Computed values

r2SCAN+rVV10 gives TiPbO$_3$ (C2/m) a volume of 15.3 Å³/atom. When TiPbO3 (P4mm) is measured, the volume is 12.63 Å³/atom (diffraction).
r2SCAN+rVV10 predicts that La3Rh3Bi4 (I-43d) has a reflectance (450 nm) of 43 %, a reflectance (550 nm) of 41 %, a reflectance (633 nm) of 35 % and a reflectance (650 nm) of 35 %.
r2SCAN+rVV10 predicts that C3H8N2O6Zn (P212121) has a hole mass (along a) of 4.0 m_e, a hole mass (along b) of 4.0 m_e and a hole mass (along c) of 7.7 m_e.
r2SCAN meta-GGA gives RhNi$_3$Ti$_3$ (P6$_3$/m) a nearest neighbours (Ti–Ni) of 2.40 Å and a nearest neighbours (Ti–Rh) of 2.72 Å.